Simulation summary

According to PBE+SOC, Hf2Ge in I4/mcm (+1.5% biaxial strain parallel to (001), zero out-of-plane strain) has a near-Fermi-level density of states (DOS, window half-width ≈ 0.2 eV) of 0.410 states/eV per atom. According to PBEsol, D022 TaAl3 in I4/mmm (-2.4% biaxial strain in the (110) plane) has a near-Fermi-level density of states (DOS, window half-width ≈ 0.2 eV) of 0.141 states/eV per atom, a directionally averaged bare plasma frequency of 1.890 eV, a ρ × λ (directional average) of 54.26 10⁻¹⁶ Ω m², an E(ε) − E(0) of 20.89 meV per atom and a ⟨σ∥⟩ (tension positive) of -9.406 GPa. According to PBE, VMoC in P3m1 (using the TaVC cell parameters) has a near-Fermi-level density of states (DOS, window half-width ≈ 0.2 eV) of 0.528 states/eV per atom and an average Fermi velocity of 4.267 10⁵ m/s. According to PBE+D3, Au in Fm-3m (at 8 GPa) has a near-Fermi-level density of states (DOS, window half-width ≈ 0.2 eV) of 0.274 states/eV per atom, an average Fermi velocity of 13.65 10⁵ m/s, a directionally averaged bare plasma frequency of 9.142 eV and a ρ × λ (directional average) of 8.169 10⁻¹⁶ Ω m². In experiments on Au (Fm-3m) at ambient pressure, the plasma energy is 9.03 eV (Drude fit by eye to infrared optical constants). According to PBEsol, GaIn2P3 in P-3m1 has a near-Fermi-level density of states (DOS, window half-width ≈ 0.2 eV) of 0.491 states/eV per atom, a GH of 37.80 GPa, a Young's modulus (Voigt–Reuss–Hill average) of 99.31 GPa, an elastic constant C11 of 132.6 GPa, an elastic constant C12 of 61.27 GPa and an elastic constant C13 of 71.78 GPa. According to PBE, Zn5Ca in P6/mmm has a near-Fermi-level density of states (DOS, window half-width ≈ 0.2 eV) of 0.332 states/eV per atom. According to PBEsol, TiTa2Al in P4/mmm has a near-Fermi-level density of states (DOS, window half-width ≈ 0.2 eV) of 1.073 states/eV per atom, an average Fermi velocity of 2.922 10⁵ m/s, a directionally averaged bare plasma frequency of 4.577 eV, an intraband plasma energy for polarisation parallel to the basal plane of 4.310 eV, an intraband plasma frequency ωp (E ∥ c) of 5.069 eV and a ρ × λ (directional average) of 8.301 10⁻¹⁶ Ω m². According to PBEsol, Mo2WTa in F-43m has a near-Fermi-level density of states (DOS, window half-width ≈ 0.2 eV) of 0.426 states/eV per atom, an average Fermi velocity of 7.455 10⁵ m/s, a GH of 120.3 GPa, a Young's modulus (Voigt–Reuss–Hill average) of 314.7 GPa, an elastic constant C11 of 474.3 GPa and an elastic constant C12 of 173.7 GPa. According to WC, ZrTaNb2N4 in P-6m2 has a near-Fermi-level density of states (DOS, window half-width ≈ 0.2 eV) of 0.217 states/eV per atom. According to PBEsol, AlB2-type tantalum diboride in P6/mmm (biaxial ε∥ = -2%, (11-20) plane) has a near-Fermi-level density of states (DOS, window half-width ≈ 0.2 eV) of 0.305 states/eV per atom, an average Fermi velocity of 9.148 10⁵ m/s, a directionally averaged bare plasma frequency of 9.255 eV, a ρ × λ (directional average) of 5.789 10⁻¹⁶ Ω m², an E(ε) − E(0) of 15.74 meV per atom and a ⟨σ∥⟩ (tension positive) of -14.46 GPa. According to RPBE, hcp cadmium in P6_3/mmc has a near-Fermi-level density of states (DOS, window half-width ≈ 0.2 eV) of 0.272 states/eV per atom. At the PW91 level, Cu2Ga in I4/mmm (using the ScCu2 cell parameters) shows a near-Fermi-level density of states (DOS, window half-width ≈ 0.2 eV) of 0.305 states/eV per atom and an average Fermi velocity of 10.39 10⁵ m/s. At the r²SCAN level, LaRhSi3 in I4mm (on the lattice of LaRhGe3) shows a near-Fermi-level density of states (DOS, window half-width ≈ 0.2 eV) of 0.349 states/eV per atom, a directionally averaged bare plasma frequency of 3.962 eV, an intraband plasma energy for polarisation parallel to the basal plane of 3.992 eV, an intraband plasma frequency ωp (E ∥ c) of 3.903 eV, a ρ × λ (directional average) of 18.91 10⁻¹⁶ Ω m² and an ab-plane ρ × λ of 19.15 10⁻¹⁶ Ω m². At the PBE level, AlB2-type yttrium diboride shows a near-Fermi-level density of states (DOS, window half-width ≈ 0.2 eV) of 0.321 states/eV per atom and an average Fermi velocity of 6.042 10⁵ m/s. According to LDA, PdIrSi2 in P4/mmm has a near-Fermi-level density of states (DOS, window half-width ≈ 0.2 eV) of 0.638 states/eV per atom and an average Fermi velocity of 5.027 10⁵ m/s. According to PBE, CsCl-type MoTa has a near-Fermi-level density of states (DOS, window half-width ≈ 0.2 eV) of 0.591 states/eV per atom, an average Fermi velocity of 8.001 10⁵ m/s, a directionally averaged bare plasma frequency of 8.161 eV and a ρ × λ (directional average) of 6.672 10⁻¹⁶ Ω m². At the r²SCAN level, CSi3 in P3m1 shows a near-Fermi-level density of states (DOS, window half-width ≈ 0.2 eV) of 0.242 states/eV per atom. At the LDA level, ZnHgP in F-43m shows a near-Fermi-level density of states (DOS, window half-width ≈ 0.2 eV) of 0.565 states/eV per atom and an average Fermi velocity of 6.989 10⁵ m/s. At the PBE level, CuRu2 in P-3m1 (using the Ru2Ir cell parameters) shows a near-Fermi-level density of states (DOS, window half-width ≈ 0.2 eV) of 1.212 states/eV per atom and an average Fermi velocity of 3.752 10⁵ m/s. According to PBEsol, AlSc3C in Pm-3m (using the Ti3AlC cell parameters) has a near-Fermi-level density of states (DOS, window half-width ≈ 0.2 eV) of 0.332 states/eV per atom. At the PBE level, fluorite-type lanthanum dihydride in Fm-3m shows a near-Fermi-level density of states (DOS, window half-width ≈ 0.2 eV) of 0.324 states/eV per atom, an average Fermi velocity of 5.014 10⁵ m/s, a directionally averaged bare plasma frequency of 3.921 eV and a ρ × λ (directional average) of 17.25 10⁻¹⁶ Ω m². When LaH2 (Fm-3m) is measured, the plasma energy is 3.88 eV (film, ellipsometry). According to LDA, InBNAs in R3m (remark: doubtful) has a near-Fermi-level density of states (DOS, window half-width ≈ 0.2 eV) of 0.192 states/eV per atom. According to r²SCAN, GaLiSb in P6_3/mmc has a near-Fermi-level density of states (DOS, window half-width ≈ 0.2 eV) of 0.172 states/eV per atom. At the LDA level, diamond-cubic germanium (1 GPa) shows a near-Fermi-level density of states (DOS, window half-width ≈ 0.2 eV) of 0.012 states/eV per atom. According to PBEsol, SnNi2Mg in Fm-3m has a near-Fermi-level density of states (DOS, window half-width ≈ 0.2 eV) of 0.496 states/eV per atom and an average Fermi velocity of 6.500 10⁵ m/s. At the PBEsol level, CaYGeH in P-6m2 shows a near-Fermi-level density of states (DOS, window half-width ≈ 0.2 eV) of 0.124 states/eV per atom. At the PBEsol level, B32 lithium aluminide (+3% uniaxial deformation along [111], cell otherwise fixed) shows a near-Fermi-level density of states (DOS, window half-width ≈ 0.2 eV) of 0.182 states/eV per atom, an average Fermi velocity of 5.751 10⁵ m/s, a directionally averaged bare plasma frequency of 3.150 eV, an intraband plasma frequency ωp (E ∥ c) of 3.613 eV, a ρ × λ (directional average) of 33.51 10⁻¹⁶ Ω m² and an ab-plane ρ × λ of 41.57 10⁻¹⁶ Ω m². According to r²SCAN, B1 scandium arsenide has a near-Fermi-level density of states (DOS, window half-width ≈ 0.2 eV) of 0.108 states/eV per atom, a directionally averaged bare plasma frequency of 2.599 eV and a ρ × λ (directional average) of 52.41 10⁻¹⁶ Ω m². According to PBEsol, L21 AlCu2Ti (16 GPa) has a near-Fermi-level density of states (DOS, window half-width ≈ 0.2 eV) of 0.398 states/eV per atom, an average Fermi velocity of 5.142 10⁵ m/s, a GH of 83.08 GPa, a Young's modulus (Voigt–Reuss–Hill average) of 220.8 GPa, an elastic constant C11 of 263.5 GPa and an elastic constant C12 of 190.6 GPa. At the PBE level, WTiC2 in P-6m2 shows a near-Fermi-level density of states (DOS, window half-width ≈ 0.2 eV) of 0.502 states/eV per atom. At the RPBE level, CuAl2 (copper dialuminide) in P-3m1 shows a near-Fermi-level density of states (DOS, window half-width ≈ 0.2 eV) of 0.275 states/eV per atom. According to PBE, MoNbN2 in Imm2 (using the WMoN2 cell parameters) has a near-Fermi-level density of states (DOS, window half-width ≈ 0.2 eV) of 0.361 states/eV per atom and an average Fermi velocity of 5.111 10⁵ m/s.